{"compound": "bowieite (Rh2S3)", "method": "HSE06+D3", "volume [Å³ per atom]": 15.0, "measured": "volume 15.54 Å³/atom (diffraction)"}
{"compound": "Pd2Ga", "space_group": "Pnma", "method": "r2SCAN+D4", "volume [Å³ per atom]": 14.4, "measured": "volume 14.54 Å³/atom (diffraction)"}
{"compound": "orthorhombic ZnSiN2", "space_group": "Pna21", "method": "r²SCAN", "volume [Å³ per atom]": 10.3}
{"compound": "corundum-type Ti2O3", "space_group": "No. 167", "method": "vdW-DF-cx", "volume [Å³ per atom]": 10.2, "measured": "volume 10.44 Å³/atom (diffraction)"}
{"compound": "spinel Rh2CuS4", "space_group": "No. 227", "method": "B3LYP", "volume [Å³ per atom]": 17.7, "measured": "volume 16.76 Å³/atom (diffraction)"}
{"compound": "alpha-GeS", "method": "RPBE", "remark": "it relaxed far from the starting structure", "volume [Å³ per atom]": 33.8, "measured": "volume 20.54 Å³/atom (diffraction)"}
{"compound": "demicheleite-(Br) (BiSBr)", "method": "BEEF-vdW", "volume [Å³ per atom]": 31.2, "measured": "volume 26.00 Å³/atom (diffraction)"}
{"compound": "Bi4GeTe7", "space_group": "No. 164", "method": "GGA-PBE", "volume [Å³ per atom]": 35.1}
{"compound": "VCl3", "space_group": "No. 148", "method": "AM05", "remark": "it relaxed far from the starting structure", "volume [Å³ per atom]": 38.4, "measured": "volume 22.62 Å³/atom (diffraction)"}
{"compound": "vacancy-ordered double perovskite Cs2SnBr6", "space_group": "Fm-3m", "method": "revPBE+D3", "volume [Å³ per atom]": 36.8}
{"compound": "AuCl3", "space_group": "No. 14", "method": "revPBE", "remark": "it relaxed far from the starting structure", "volume [Å³ per atom]": 52.8, "measured": "volume 26.81 Å³/atom (diffraction)"}
{"compound": "delta′-Al3Li", "space_group": "No. 221", "method": "rVV10", "volume [Å³ per atom]": 16.2}
{"compound": "ZnLa2BaO5", "space_group": "No. 140", "method": "HSE", "volume [Å³ per atom]": 15.3, "measured": "volume 15.38 Å³/atom (diffraction)"}
{"compound": "ScAu", "space_group": "Pm-3m", "method": "revPBE+D3", "volume [Å³ per atom]": 18.6, "measured": "volume 19.14 Å³/atom (diffraction)"}
{"compound": "SnBaS2", "space_group": "No. 14", "method": "SCAN", "volume [Å³ per atom]": 29.5, "measured": "volume 28.57 Å³/atom (diffraction)"}
{"compound": "alpha-NbO2", "space_group": "No. 88", "method": "r²SCAN", "volume [Å³ per atom]": 11.8, "measured": "volume 11.69 Å³/atom (diffraction)"}
{"compound": "Mg2Cu", "space_group": "Fddd", "method": "r2SCANh", "volume [Å³ per atom]": 17.8, "measured": "volume 18.22 Å³/atom (diffraction)"}
{"compound": "alpha-InCuSe2", "method": "HSE", "volume [Å³ per atom]": 24.9, "measured": "volume 24.30 Å³/atom (293 K, diffraction)"}
{"compound": "CrPdO2 delafossite", "method": "B3LYP", "volume [Å³ per atom]": 11.6}
{"compound": "2MC-Sb5O7I", "method": "PBE0", "volume [Å³ per atom]": 20.6, "measured": "volume 19.20 Å³/atom (diffraction)"}
{"compound": "SmK3As2S8", "space_group": "No. 15", "method": "r2SCAN0", "volume [Å³ per atom]": 28.1, "measured": "volume 27.49 Å³/atom (220 K, diffraction)"}
{"compound": "Na2WO4", "space_group": "Fd-3m", "method": "HSE", "volume [Å³ per atom]": 13.7, "measured": "volume 13.59 Å³/atom (298 K, diffraction)"}
{"compound": "V4O7", "space_group": "No. 2", "method": "r2SCAN+D4", "volume [Å³ per atom]": 9.9, "measured": "volume 9.82 Å³/atom (diffraction)"}
{"compound": "Nb2Rb3AsSe11", "space_group": "No. 9", "method": "HSE", "volume [Å³ per atom]": 30.9, "measured": "volume 29.12 Å³/atom (diffraction)"}